Formula & Space group & Case & experimental value & Theory & Remark & Unit cell dimension a [Å] & b lattice parameter [Å] & c lattice constant [Å] & Crystal density [g/cm³] & Dilatation ΔV/V [%] \\
\hline
α-CF4 & C2/c & at 2 GPa & CF4 (C2/c): a = 8.435, b = 4.32, c = 8.48 Å (diffraction, on the paper's own axes) & HSE06+D3 & doubtful: the pseudopotential, basis or grid may have caused an error & 8.121 & 4.048 & 7.874 & 2.577 & -15.50 \\